## CeCoAl (space group C2/m)
DFT (r2SCAN) results
ρ: 6.79 g/cm^3
cohesive energy per atom: 4.56 eV/atom
N(EF): 0.71 per eV per atom

## VCo5Pt2 (space group Amm2)
DFT (r2SCAN) results
magnetic moment per atom: 0.91 μ_B/atom

## C1b MnAuSn
DFT-PBE results
site magnetic moment (max.): 4.01 μ_B
saturation magnetization: 0.74 T
magnitude of the spin polarization at the Fermi level: 31 %
energetic preference for ferromagnetism over the lowest-lying alternative ordering: 110 meV per magnetic atom
measured: ordered moment 3.8 μB (for Mn), saturation moment per atom 1.267 μB (saturation magnetisation)

## B2 IrGa
DFT (r2SCAN) results
magnetic moment per atom: 0.00 μ_B/atom

## CaPbN2 (space group R-3m)
DFT (r2SCAN) results
magnetic moment per atom: 0.00 μ_B/atom

## IrIn2 (space group Fddd)
DFT (r2SCAN) results
cell volume per atom: 20.0 Å^3/atom

## Cs9Ni8O17 (space group Imm2)
r2SCAN+U results
site magnetic moment (max.): 0.88 μ_B
saturation magnetization: 0.00 T
energetic preference for ferromagnetism over the lowest-lying alternative ordering: -6 meV per magnetic atom

## LaIr3B2 (space group P6/mmm)
DFT (r2SCAN) results
ρ: 14.70 g/cm^3
cohesive energy per atom: 6.99 eV/atom
N(EF): 0.31 per eV per atom

## yttrium oxyiodide (YOI) (space group P4/nmm)
DFT (r2SCAN) results
modulus of rigidity: 19 GPa
E: 47 GPa

## CsFeHfTe4 (space group Cm)
hybrid DFT (HSE06) results
calculated minimum direct band gap: 1.07 eV

## CeSnCl6 (space group P-31c)
r2SCAN+rVV10 results
cell volume per atom: 29.0 Å^3/atom

## CeSi3 (space group Pm-3m)
DFT (r2SCAN) results
cell volume per atom: 18.0 Å^3/atom

## delta-manganese sesquioxide
DFT (r2SCAN) results
calculated bandgap: 0.12 eV
measured: Mn2O3 (ζ, perovskite, P-1): band gap 0.45 eV (direct)

## Co8H (space group P-3m1)
DFT (r2SCAN) results
site magnetic moment (max.): 1.98 μ_B
saturation magnetization: 1.87 T
magnitude of the spin polarization at the Fermi level: 65 %
energetic preference for ferromagnetism over the lowest-lying alternative ordering: 142 meV per magnetic atom

## Sc2Ti2Fe2P3 (space group Amm2)
DFT (r2SCAN) results
magnetic moment per atom: 0.00 μ_B/atom

## Mn5AsTe4 (space group R-3m)
DFT (r2SCAN) results
site magnetic moment (max.): 4.32 μ_B
saturation magnetization: 0.21 T
magnitude of the spin polarization at the Fermi level: 81 %
energetic preference for ferromagnetism over the lowest-lying alternative ordering: -91 meV per magnetic atom

## GeSe·2H2O (space group Cmc21)
r2SCAN+D4 results
ρ: 3.35 g/cm^3
energy relative to competing phases: 68 meV per atom

## Ti3SbH3 (space group Pm-3n)
DFT (r2SCAN) results
cell volume per atom: 10.9 Å^3/atom

## Li5Mg3N4 (space group P-43m)
DFT (r2SCAN) results
magnetic moment per atom: 0.08 μ_B/atom

## V3Be2 (space group P4/mbm)
DFT (r2SCAN) results
ρ: 4.96 g/cm^3
energy relative to competing phases: 84 meV per atom
cohesive energy per atom: 4.39 eV/atom
N(EF): 0.85 per eV per atom

## CsRu2P2 (space group I4/mmm)
r2SCAN+rVV10 results
ρ: 5.87 g/cm^3
energy relative to competing phases: -82 meV per atom
cohesive energy per atom: 4.98 eV/atom
N(EF): 0.47 per eV per atom

## VPd2 (space group Immm)
DFT (r2SCAN) results
modulus of rigidity: 78 GPa
E: 203 GPa

## Ni2Mn5O12 (space group R-3)
DFT-PBE results
cell volume per atom: 9.3 Å^3/atom

## Tm2Ir3PtB4 (space group C2)
DFT-PBE results
enthalpy of formation: -0.69 eV/atom